Computed values

crystal	space group	case	functional	remark	top optical phonon [cm⁻¹]	experiment
ZnHgSTe	Pmm2	-	PBEsol	without LO-TO splitting	241	-
wurtzite CuI	-	-	r2SCAN	without LO-TO splitting	145	CuI (F-43m): highest zone-centre phonon 126 cm⁻¹ (300 K, inelastic neutron scattering)
cubic perovskite GeTiO3	-	-	MACE-MPA-0 (machine-learned potential)	without LO-TO splitting	521	-
B2 MgAu	Pm-3m	-	PBE	doubtful; without LO-TO splitting	171	-
AgSbS2	R-3m	-	MACE-MPA-0 (machine-learned potential)	without LO-TO splitting	231	-
NaBi	P4/mmm	-	CHGNet 0.3.0 (machine-learned potential)	without LO-TO splitting	95	-
MnP-type IrSi	Pnma	+4.5% shear strain between [100] and [010]	MACE-MPA-0 (machine-learned potential)	without LO-TO splitting	443	-
Sb4GaVS10	Cm	-	PET-MAD-S 1.6 (machine-learned potential)	without LO-TO splitting	462	-